PBEsol predicts that Cs2N2Se (R-3m, rhombohedral) (remark: doubtful) has a static dielectric constant of 11. SCAN gives CaGePtSi2 (I4mm, tetragonal) (remark: doubtful: it includes the strain energy of another functional's geometry) a formation energy of -0.7 eV per atom. WC gives CdY2Ag (P4/mmm) (+2.4% biaxial strain in the (001) plane) a volume of 24 Å³ per atom. PBEsol predicts that As2O7Zn2 (C2/m, monoclinic) (at the lattice parameters of Mn2As2O7) has a lowest optical phonon at the zone centre (negative if imaginary) of -74.93 cm⁻¹. r2SCAN predicts that PbSn (R-3m, rhombohedral) has a density of states within about 0.2 eV of the Fermi level of 0.160 states/eV per atom. PBEsol gives CdMg4S4Se (I-4m2) (-3% biaxial strain in the (110) plane) a lowest optical phonon at the zone centre (negative if imaginary) of 48.68 cm⁻¹, a mean electronic relative permittivity of 4.658 and a long-wavelength refractive index (mean over directions) of 2.158. BLYP+D3 gives Cl2FLu (C2/c, monoclinic) (P = 4 GPa) a volume of 19 Å³ per atom. LDA predicts that HfNb2 (Cmcm, orthorhombic) (at the lattice parameters of TiNb2) has a density of states within about 0.2 eV of the Fermi level of 1.174 states/eV per atom. BEEF-vdW predicts that CuTi3 (Pm-3n, cubic) (remark: without LO-TO splitting) has a highest zone-center phonon frequency of 300 cm⁻¹. r2SCAN predicts that Bi2NaRbSe4 (C2, monoclinic) has a lowest optical phonon at the zone centre (negative if imaginary) of 32.58 cm⁻¹, a mean electronic relative permittivity of 6.698 and a long-wavelength refractive index (mean over directions) of 2.588. HSE06 predicts that AgCuTi4Zr6 (I4/mmm, tetragonal) has a computed band gap of 0.0 eV. PBEsol predicts that Au2CsK2RbSb2 (Pm, monoclinic) has a computed band gap of 1.0 eV. PBEsol predicts that SrIn2O4 (P21/m) (remark: without LO-TO splitting) has a highest zone-center phonon frequency of 568 cm⁻¹. PBEsol gives Ga2NiPdTi2 (P-6m2, hexagonal) (P = 12 GPa) a lattice constant a of 4.219 Å, a lattice constant c of 5.115 Å, a density of 8.432 g/cm³, a mean distance to the nearest neighbour of 2.456 Å and a mean distance from the Ni site to its 11 nearest neighbours of 2.622 Å. DD-r2SCANH predicts that Cl6Cs2KMo (Fm-3m, cubic) has a largest spin moment on one atom of 2.351 μB. HSE06 gives HgMg3Se8Zn4 (P3m1, trigonal) a computed smallest direct gap of 1.535 eV and a hole mass (harmonic mean over directions) of 0.433 m_e. HSE06 predicts that Mg2SSe (R-3m, rhombohedral) (biaxially strained by +1% in the (0001) plane) has a computed smallest direct gap of 3.685 eV, an energy relative to the unstrained cell of 1.732 meV/atom and a mean in-plane stress, positive in tension of 1.561 GPa. r2SCAN+rVV10 gives F2FeO2Pb2 (I4/mmm, tetragonal) a net magnetic moment of 0.6 μB per atom. PET-OMat-S (machine-learned potential) gives Ta2Ir (I4/mcm) a shear modulus (Hill average) of 70.35 GPa, a Young's modulus (Hill average) of 191.8 GPa, an elastic constant C11 of 329.9 GPa, an elastic constant C12 of 228.6 GPa, an elastic constant C13 of 137.7 GPa and an elastic constant C33 of 440.1 GPa. PET-OMat-S+D3(BJ) (machine-learned potential) predicts that AsClSe (P3m1, trigonal) has a formation energy of -0.5 eV per atom. PBEsol gives Pd2PtZn (P4/mmm, tetragonal) a density of states within about 0.2 eV of the Fermi level of 0.945 states/eV per atom, a shear modulus (Hill average) of 54.20 GPa, a Young's modulus (Hill average) of 149.4 GPa, an elastic constant C11 of 239.8 GPa, an elastic constant C12 of 183.2 GPa and an elastic constant C13 of 184.7 GPa. PBEsol+D3 gives zinc-blende CdTe (F-43m, cubic) a volume of 34 Å³ per atom. In experiments on it, the volume is 34.01 Å³/atom (diffraction). PBEsol gives Ba2GeTe5 (Cm, monoclinic) a formation energy of -0.9 eV per atom. PBEsol gives CaMgO6Sn2 (Imm2, orthorhombic) a volume of 12 Å³ per atom. PET-OMat-S (machine-learned potential) predicts that AuTiZr2 (P4/mmm, tetragonal) has a shear modulus (Hill average) of 46.71 GPa, a Young's modulus (Hill average) of 122.5 GPa, an elastic constant C11 of 170.5 GPa, an elastic constant C12 of 54.75 GPa, an elastic constant C13 of 95.25 GPa and an elastic constant C33 of 141.5 GPa. HSE06 gives BaMgAs2 (P-6m2) (remark: doubtful: it includes the strain energy of another functional's geometry) a formation energy of -0.8 eV per atom. r2SCAN gives Ag2CuIn (P4/mmm, tetragonal) (remark: without LO-TO splitting) a highest zone-center phonon frequency of 169 cm⁻¹. r2SCAN+rVV10 predicts that C15 LaPt2 (Fd-3m, cubic) has a density of states within about 0.2 eV of the Fermi level of 0.371 states/eV per atom. r2SCAN gives Ca4InZn (P4/mmm, tetragonal) a density of states within about 0.2 eV of the Fermi level of 0.687 states/eV per atom, a Drude plasma energy (mean over directions) of 4.236 eV, a Drude plasma energy (in the basal plane) of 4.288 eV, a Drude plasma energy (along c) of 4.128 eV, a resistivity times mean free path, ρλ (mean over directions) of 16.28 10⁻¹⁶ Ω m² and a resistivity times mean free path, ρλ (in the basal plane) of 16.54 10⁻¹⁶ Ω m². r2SCAN+D3(BJ) predicts that Bi2Te3-type In2Te3 (R-3m, rhombohedral) (uniaxially strained by -2.4% along [0001]) has a volume of 30 Å³ per atom. In experiments on unstrained In2Te3 (F-43m), the volume is 35.18 Å³/atom (diffraction). CHGNet 0.3.0 (machine-learned potential) gives Nb3Ru (Fm-3m, cubic) (P = 10 GPa) (remark: without LO-TO splitting) a highest zone-center phonon frequency of 144 cm⁻¹. HSE06 gives O8SnSrV2 (P-3m1, trigonal) (under biaxial strain of -4.5% in the (11-20) plane, other dimensions fixed) a computed smallest direct gap of 5.133 eV.